DFT results

When InGa3Se4 in P3m1 (-1.5% uniaxial strain along [11-20]) is calculated with PBE+D3, the calculated minimum direct band gap is 0.628 eV.
We ran r²SCAN on WO3 in Pm-3m and found that its calculated minimum direct band gap is 2.021 eV. Experimentally, WO3 (P21/c) has a smallest direct gap of 3.5 eV (direct optical gap, photoelectrochemical).
When tetragonal Rb$_2$LiBiCl$_6$ in P4/mmm (cell parameters taken from Cs$_2$LiBiCl$_6$) is calculated with HSE06@PBE, the calculated minimum direct band gap is 2.084 eV.
We ran HSE03 on ilmenite magnesium metatitanate (under 2.5 GPa) and found that its calculated minimum direct band gap is 5.013 eV. Experimentally, MgTiO3 (R-3) at ambient pressure has a band gap of 3.7 eV (298 K).
We ran GLLB-SC on an isolated sheet of Ba$_2$SnGeS$_4$ and found that its calculated minimum direct band gap is 1.014 eV.
When Cu6Hg3As4S12 in R3 (-1.5% uniaxial strain along [0001]) is calculated with r2SCAN0, the calculated minimum direct band gap is 2.191 eV.
When trigonal MgZn$_2$O$_3$ in P-3m1 (under biaxial strain of +3% in the (0001) plane) is calculated with HSE06@PBE, the calculated minimum direct band gap is 3.543 eV. Experimentally, MgZn2O3 (alloy, P63mc) has a band gap of 3.99 eV (film, optical transmission).
We ran MS2 on anatase-type zirconium oxide and found that its calculated minimum direct band gap is 4.427 eV. Measurements on ZrO2 (monoclinic, P21/c) find a smallest direct gap of 5.3 eV (electron energy loss spectroscopy).
When fluorite-type SiO2 in Fm-3m is calculated with GW (G0W0@PBE), the calculated minimum direct band gap is 3.437 eV. Experimentally, SiO2 (P42/mnm) has an optical gap of 8.75 eV (single crystal, 290 K, optical absorption threshold).
When MgHgZnTe3 in P3m1 (-4.5% biaxial strain in the (0001) plane, other dimensions held) is calculated with PBE, the calculated minimum direct band gap is 0.521 eV.
When HfZrSnO6 in P3m1 (at 7.5 GPa) is calculated with LDA, the calculated minimum direct band gap is 2.913 eV.
We ran HSE06 on rhombohedral TiSn$_3$S$_8$ in R-3m and found that its calculated minimum direct band gap is 1.337 eV.
We ran HSE06@PBE on rhombohedral gallium(III) phosphide (GaP) in R-3m and found that its calculated minimum direct band gap is 1.864 eV. As measured, GaP (zincblende, F-43m) has a smallest direct gap of 2.78 eV (300 K).
We ran r2SCAN0 on tetragonal Na$_3$V$_6$N$_{11}$ in P4bm (under biaxial strain of +1.2% in the (100) plane) and found that its calculated minimum direct band gap is 2.882 eV.
When an isolated sheet of Bi$_2$Te$_2$Se (biaxial in-plane strain ε = +1%) is calculated with MS2, the calculated minimum direct band gap is 1.333 eV.
When monoclinic SnSi$_3$O$_8$ in C2/m (under biaxial strain of +1% in the (100) plane) is calculated with PBE, the calculated minimum direct band gap is 2.868 eV.
We ran HSE06 on monoclinic In$_2$Ga$_3$AlAs$_6$ in Cm (under biaxial strain of +1.5% in the (001) plane) and found that its calculated minimum direct band gap is 0.846 eV.
We ran HSE06@PBE on orthorhombic Al$_2$SbPO$_8$ in P222 (cell parameters taken from Al$_2$BiPO$_8$) and found that its calculated minimum direct band gap is 4.332 eV.
We ran HSE06@PBE on Zn3S2Se in P3m1 (+2.4% biaxial strain in the (11-20) plane, other dimensions held) and found that its calculated minimum direct band gap is 2.122 eV.
We ran PBE+D3 on In4Se3S in P3m1 and found that its calculated minimum direct band gap is 0.397 eV.
We ran r²SCAN on tetragonal yttrium orthoniobate (YNbO$_4$) in P-4m2 and found that its calculated minimum direct band gap is 2.407 eV. As measured, YNbO4 (C2/c) has a band gap of 4.1 eV (powder, absorption edge and luminescence excitation).
When an isolated sheet of zirconium nitride bromide (ZrNBr) is calculated with TPSS, the calculated minimum direct band gap is 2.093 eV.
When NASICON-type RbSn$_2$P$_3$O$_{12}$ (uniaxial [0001] strain of +1.6%, laterally clamped) is calculated with LDA, the calculated minimum direct band gap is 3.342 eV.
When an isolated sheet of indium(II) selenide (InSe) (biaxial in-plane strain ε = -0.75%) is calculated with PBE, the calculated minimum direct band gap is 1.562 eV.